First-principles data

MS2 gives monoclinic lithium azide in C2/m an elastic constant C<sub>33</sub> of 145 GPa, an elastic constant C<sub>44</sub> of 1.6 GPa and an elastic constant C<sub>66</sub> of 19.7 GPa.

rev-vdW-DF2 predicts that trigonal calcium iodide in P-3m1 has a calculated band gap E<sub>g</sub> of 3.38 eV. In experiments on CaI2 (P-3m1), the band gap is 6.0 eV.

r2SCAN+D4 gives cubic Ni2 O1 Ti4 in Fd-3m an E<sub>f</sub> of -1.16 eV per atom.

HSE06, corrected for spin-orbit coupling predicts that TlPbI3 in Cmcm has a calculated band gap E<sub>g</sub> of 2.08 eV. When it is measured, the band gap is 2.3 eV (indirect).

r2SCANh predicts that rock salt silver bromide in Fm-3m has an E<sub>f</sub> of -0.52 eV per atom. Experimentally, it has a formation enthalpy of -24 kcal/mol (298 K).

HSE06 predicts that Bi4O3(BO3)2 in P21/c has a volume of 13.8 A^3/atom. Experimentally, it has a volume of 13.55 Å³/atom (diffraction).

PBEsol gives hexagonal Ba3 O9 Sb2 Zn1 in P6<sub>3</sub>/mmc a volume of 14.2 A^3/atom. In experiments on it, the volume is 14.29 Å³/atom (diffraction).

r2SCAN predicts that zinc-blende GaN in F-43m has an ω<sub>max</sub>(Γ) with LO-TO splitting of 737 cm-1 and a LO phonon frequency at Γ of 737 cm-1. When GaN (F-43m) is measured, the zone-centre LO phonon is 740 cm⁻¹ (zincblende, 298 K, Raman).

r2SCAN0 predicts that zircon-type gadolinium vanadate has a volume of 13.6 A^3/atom. Experimentally, GdVO4 (I41/amd) has a volume of 13.63 Å³/atom (diffraction).

RPBE predicts that B1 zirconium nitride has an E<sub>f</sub> of -1.55 eV per atom. Measurements on it find a formation enthalpy of -365.3 kJ/mol (fcc metal lattice, 298 K).

PBE+D3 predicts that orthorhombic strontium zirconate in Pnma has a volume of 13.9 A^3/atom. When it is measured, the volume is 13.79 Å³/atom (diffraction).

r2SCAN0 predicts that β-lithium gallate has an E<sub>f</sub> of -2.27 eV per atom.

PBEsol gives monoclinic cadmium tetraphosphide in P2<sub>1</sub>/c an E<sub>f</sub> of -0.08 eV per atom.

revPBE gives D024 TiPd<sub>3</sub> in P6<sub>3</sub>/mmc a volume of 15.4 A^3/atom. Experiment gives TiPd3 (Pm-3m) a volume of 13.94 Å³/atom (diffraction).

rev-vdW-DF2 gives Gd3Ga5O12 in Ia-3d an E<sub>f</sub> of -2.66 eV per atom.

vdW-DF3-opt2 predicts that orthorhombic barium manganese fluoride in Cmc2<sub>1</sub> has a B<sub>0</sub> of 55 GPa.